Q: What does HSE give for Y<sub>3</sub>HoCs<sub>4</sub>Se<sub>8</sub> [R-3m] (remark: 4f levels left out)?
A: The calculated band gap is 2.61 eV.

Q: What does r2SCAN+U give for CrV(PO4)2F2 [P-1]?
A: The gap slope with pressure is -6.2 meV/GPa, the calculated gap slope with log volume is 0.40 eV, the calculated least direct gap slope with log volume is 0.63 eV, the log moment slope with log volume is 0.00 and the hydrostatic bulk modulus is 64.3 GPa.

Task: estimate the r2SCAN+rVV10 result for FrSbCl<sub>4</sub> [C2/m].
Answer: electron density of states mass 3.3 m_e, effective density of conduction states at 300 K 1.5e+20 per cm³, distance to the next conduction band 0.02 eV, hole mass 2.8 m_e, hole density of states mass 7.4 m_e and effective density of valence states at 300 K 5e+20 per cm³

Q: What does r²SCAN give for Ga<sub>3</sub>In<sub>4</sub>ZnBa<sub>2</sub> [P-4m2]?
A: The quadrupole coupling size (Zn) is 12.4 MHz and the highest NQR line (Zn) is 3.71 MHz.

Task: estimate the r2SCAN shifted to the HSE06 gap result for Zn<sub>2</sub>CdMgO<sub>4</sub> [I-42m].
Answer: refractive index at long wavelengths 1.93, electronic permittivity 3.72, refractive index at 589 nm 2.04, birefringence at long wavelengths 0.011, birefringence at 589 nm 0.003 and onset of direct absorption at 1 per μm 2.52 eV

Q: What does HSE give for V<sub>2</sub>CSe<sub>2</sub> [R-3m]?
A: The calculated band gap is 0.00 eV.

Task: estimate the r²SCAN result for AuAg<sub>2</sub>Ba<sub>4</sub> [C2/m].
Answer: states at the Fermi level 0.76 per eV per atom

Q: What does r²SCAN give for MoMgSr<sub>2</sub>N<sub>4</sub> [Pmmn]?
A: The mean electron effective mass is 0.91 electron masses.

Q: What does r²SCAN give for Zn<sub>2</sub>Y<sub>2</sub>Ge<sub>3</sub> [Cmcm]?
A: The reflectance (450 nm) is 53 %, the reflectance (550 nm) is 50 %, the reflectance (633 nm) is 50 % and the reflectance (650 nm) is 50 %.

Task: estimate the r²SCAN result for Ni8In [I4/mmm].
Answer: log moment slope with log volume 2.38 and hydrostatic bulk modulus 185 GPa

Task: estimate the r2SCAN + spin-orbit coupling result for Sc<sub>3</sub>O<sub>7</sub>As [R3m].
Answer: valence spin splitting 4 meV and conduction spin splitting 0.00 meV

Task: estimate the r²SCAN result for W<sub>2</sub>LuKO<sub>8</sub> [C2/c].
Answer: bulk over shear modulus 2.86, longitudinal sound speed 4.49 km/s, transverse sound speed 2.19 km/s, mean sound speed 2.47 km/s, Debye temperature 313 K and minimum lattice thermal conductivity 0.90 W/(m K)
Measurements on it find a Debye temperature of 303 K (calorimetric, T^3 term of the low-temperature heat capacity).

Q: What does r2SCAN shifted to the HSE06 gap give for GdNaF<sub>4</sub> [I4<sub>1</sub>/amd]?
A: The refractive index at 589 nm (across c) is 1.47 and the refractive index at 589 nm (along c) is 1.48.
Measurements on GdNaF4 (hexagonal, P-6) find a refractive index of 1.483 (in the basal plane) and a refractive index of 1.507 (along c).

Task: estimate the r²SCAN result for Y3Ir3Ga [Cmcm].
Answer: colour CIELAB (L*) 76, colour CIELAB (a*) 3, colour CIELAB (b*) 6 and colour CIELAB (C*) 7

Task: estimate the r²SCAN result for Hf2RuAu3 [P4mm].
Answer: elastic constant (C11) 224 GPa, elastic constant (C12) 174 GPa, elastic constant (C13) 135 GPa, elastic constant (C33) 304 GPa, elastic constant (C44) 72.9 GPa and elastic constant (C66) 128 GPa

Task: estimate the r²SCAN result for Remeika phase Sn<sub>13</sub>Ir<sub>4</sub>La<sub>3</sub>.
Answer: states at the Fermi level 0.35 per eV per atom

Q: What does r²SCAN give for Ba2Au6Ga [P-3m1]?
A: The states at the Fermi level is 0.34 per eV per atom.

Q: What does r²SCAN give for AlY<sub>4</sub>Ge<sub>3</sub> [Pmm2]?
A: The states at the Fermi level is 0.55 per eV per atom.

Task: estimate the r²SCAN result for Ga<sub>5</sub>VTi<sub>6</sub> [P2/m].
Answer: resistivity times mean free path along worst axis 70.3 ×10⁻¹⁶ Ω m²

Task: estimate the r²SCAN result for Sc<sub>4</sub>Y<sub>3</sub>S<sub>8</sub> [C2/m].
Answer: colour CIELAB (L*) 48, colour CIELAB (a*) 37, colour CIELAB (b*) 26 and colour CIELAB (C*) 45

Q: What does r²SCAN give for CaSr<sub>3</sub>O<sub>4</sub> [Pm-3m]?
A: The mean electron effective mass is 0.54 electron masses.

Task: estimate the r²SCAN result for Zn<sub>4</sub>Pd<sub>4</sub>Zr<sub>3</sub> [Immm].
Answer: calculated band gap 0.00 eV

Q: What does HSE give for PbCu<sub>4</sub>Se<sub>4</sub>O<sub>12</sub>Br<sub>2</sub> [C2/c]?
A: The sizes of the largest moments within atomic spheres (Cu) is 0.76 μB.

Q: What does r2SCAN+rVV10 give for Sn<sub>2</sub>AgTeS<sub>3</sub> [R-3m]?
A: The quadrupole coupling size (S) is 10.4 MHz and the highest NQR line (S) is 5.69 MHz.